First-principles data

Compound; Space group; System; experiment; Functional; Remark; Result
monoclinic GaMgTlI2Br4; C2, No. 5; -; -; HSE06; -; calculated direct gap Eg,dir 2.796 eV
rhombohedral cadmium scandium indium oxide (Cd2Sc3InO8); R-3m, No. 166; -1.2% biaxial strain in the (0001) plane; -; PBEsol; -; calculated direct gap Eg,dir 2.497 eV
P2Te5; Fdd2; -; -; optPBE-vdW; doubtful: it relaxed to a cell whose proportions differ from the given one's by over 8%; calculated direct gap Eg,dir 0.778 eV
tetragonal magnesium indium aluminum telluride (MgInAlTe4); I-4, No. 82; +1% uniaxial strain along [100]; -; PBE0-1/3; -; calculated direct gap Eg,dir 3.483 eV
HgZn4Se2Te3; R3m; -1.2% uniaxial strain along [11-20]; -; HSE06; -; calculated direct gap Eg,dir 0.582 eV
trigonal arsenic selenide; P-3m1, No. 164; +1.6% biaxial strain in the (0001) plane; unstrained As2Se3 (phase not stated): smallest direct gap 2.2 eV (single crystal, optical absorption and photoconduction); optB86b-vdW; -; calculated direct gap Eg,dir 0.302 eV
Cu2HgSiS4; I-42m; on the lattice of Cu2HgGeS4; -; HSE06; -; calculated direct gap Eg,dir 1.518 eV
orthorhombic lead titanium oxide (PbTi2O5); Pmmn, No. 59; -; -; evGW@r²SCAN; -; calculated direct gap Eg,dir 5.458 eV
orthorhombic calcium tin telluride (Ca2SnTe3); Immm, No. 71; +2% uniaxial strain along [010]; -; HSE06; -; calculated direct gap Eg,dir 1.653 eV
K2Ca2BiAs; P4mm; -; -; HSE06; -; calculated direct gap Eg,dir 1.724 eV
trigonal SnGeTiO6; P312, No. 149; on the lattice of SnGeSiO6; -; HSE06; -; calculated direct gap Eg,dir 4.985 eV
α-cristobalite SiO2; P41212; +3% uniaxial strain along [001], other dimensions held; unstrained SiO2 (P42/mnm): optical gap 8.75 eV (single crystal, 290 K, optical absorption threshold); TPSS; -; calculated direct gap Eg,dir 6.017 eV
orthorhombic GeSi2; Imma, No. 74; -; -; r2SCAN; -; calculated direct gap Eg,dir 1.179 eV
BNbO4; F-43m; -; -; r2SCAN; -; calculated direct gap Eg,dir 5.180 eV
monoclinic ordered Hf0.5Zr0.25Ti0.25Se2; C2/m, No. 12; -; -; HSE06; -; "calculated direct gap Eg,dir 0.737 eV; hole eff. mass (directional harmonic avg.) 0.239 m_0"
rhombohedral Al2Ga2BAs5; R3m, No. 160; +0.5% biaxial strain in the (10-10) plane; -; HSE06; -; "calculated direct gap Eg,dir 0.796 eV; strain-induced change in total energy 0.576 meV atom⁻¹; ⟨σ∥⟩ (tension positive) 0.869 GPa"
monoclinic sodium yttrium bismuth oxide (Na2YBiO4); P2/m, No. 10; -; -; r²SCANh; -; calculated direct gap Eg,dir 3.444 eV
orthorhombic ordered Ga0.8Al0.2P0.8As0.2; Imm2, No. 44; -; -; TPSSh; -; calculated direct gap Eg,dir 2.075 eV
orthorhombic ordered Mg0.2Hg0.8Se0.2Te0.8; Imm2, No. 44; at 2 GPa; -; LC-ωPBE; -; calculated direct gap Eg,dir 4.796 eV
monoclinic barium calcium tin sulfide (Ba3Ca2SnS6); C2, No. 5; on the lattice of Ba3Pb2SnS6; -; HSE06; -; calculated direct gap Eg,dir 3.019 eV
tetragonal strontium gallium aluminum telluride (SrGaAlTe4); P4/nbm, No. 125; -; -; MS-PBEl; -; calculated direct gap Eg,dir 0.957 eV
monoclinic arsenic sulfoiodide; P21/m, No. 11; -; -; vdW-DF3-opt1; -; calculated direct gap Eg,dir 1.447 eV
monoclinic Al4NPAs2; Pm, No. 6; on the lattice of Ga4NPAs2; -; HSE12; -; calculated direct gap Eg,dir 0.670 eV
cubic ordered CsSr0.5Ca0.5I3; Fm-3m, No. 225; -; -; HSE06; -; calculated direct gap Eg,dir 4.654 eV